{"compound": "TaMoO5", "space_group": "C2/c", "method": "r2SCAN+U+rVV10", "volume per atom [Å3/atom]": 12.0}
{"compound": "Tl23Mg4AuCl32", "space_group": "Cmmm", "method": "HSEsol", "volume per atom [Å3/atom]": 32.7}
{"compound": "Co17Ni12", "space_group": "I-43m, no. 217", "method": "r²SCAN", "volume per atom [Å3/atom]": 10.8}
{"compound": "Lu2CdSe4", "space_group": "Fd-3m", "method": "r2SCAN+rVV10", "volume per atom [Å3/atom]": 27.1}
{"compound": "Cd5Se4S", "space_group": "Cmc21", "method": "r2SCAN+rVV10", "volume per atom [Å3/atom]": 27.7}
{"compound": "YPdSn", "space_group": "Pnma, no. 62", "method": "r²SCAN", "volume per atom [Å3/atom]": 22.1}
{"compound": "ScTiP", "space_group": "P4/nmm, no. 129", "method": "r²SCAN", "volume per atom [Å3/atom]": 16.6}
{"compound": "CuScTi9N9", "space_group": "P-1", "method": "r²SCAN", "volume per atom [Å3/atom]": 10.1}
{"compound": "Cu2MgSnTe4", "space_group": "I-4, no. 82", "method": "r²SCAN", "volume per atom [Å3/atom]": 29.9}
{"compound": "MoSi35C36", "space_group": "P3m1, no. 156", "method": "r²SCAN", "volume per atom [Å3/atom]": 10.4}
{"compound": "Sr4BiZrV6O22", "space_group": "P1, no. 1", "method": "r²SCAN", "volume per atom [Å3/atom]": 14.2}
{"compound": "Lu2ZrO5", "space_group": "Pnma, no. 62", "method": "r²SCAN", "volume per atom [Å3/atom]": 13.1}
{"compound": "Ra5ScO6", "space_group": "C2/m", "method": "r²SCAN", "volume per atom [Å3/atom]": 20.5}
{"compound": "Os5ZnGe4", "space_group": "P4/mmm", "method": "r²SCAN", "volume per atom [Å3/atom]": 13.8}
{"compound": "ScV2Al4", "space_group": "I4/mmm, no. 139", "method": "r²SCAN", "volume per atom [Å3/atom]": 16.2}
{"compound": "Sr2CuO2Br", "space_group": "R-3m, no. 166", "measured": "volume = 22.21 Å³/atom (diffraction)", "method": "r2SCAN+rVV10", "volume per atom [Å3/atom]": 21.9}
{"compound": "PrMgSi2", "space_group": "I41/amd", "method": "r²SCAN", "volume per atom [Å3/atom]": 21.1}
{"compound": "cadmium hydroxide chloride", "space_group": "P6_3mc, no. 186", "measured": "volume = 14.87 Å³/atom (diffraction)", "method": "r2SCAN+rVV10", "volume per atom [Å3/atom]": 14.7}
{"compound": "ikunolite (Bi4S3)", "measured": "volume = 27.83 Å³/atom (diffraction)", "method": "r2SCAN+D4", "volume per atom [Å3/atom]": 28.9}
{"compound": "AgAl3As2Se2", "space_group": "P-4m2", "method": "HSE06", "volume per atom [Å3/atom]": 23.9}
{"compound": "Ce2Ni5B4", "space_group": "C2/m, no. 12", "method": "r²SCAN", "volume per atom [Å3/atom]": 12.2}
{"compound": "YTa44B90", "space_group": "C2/m, no. 12", "method": "r²SCAN", "volume per atom [Å3/atom]": 9.2}
{"compound": "PdSnSe2", "space_group": "Pmn2_1, no. 31", "method": "r²SCAN", "volume per atom [Å3/atom]": 22.1}
{"compound": "Sm3InC", "space_group": "Pm-3m, no. 221", "method": "r²SCAN", "volume per atom [Å3/atom]": 25.7}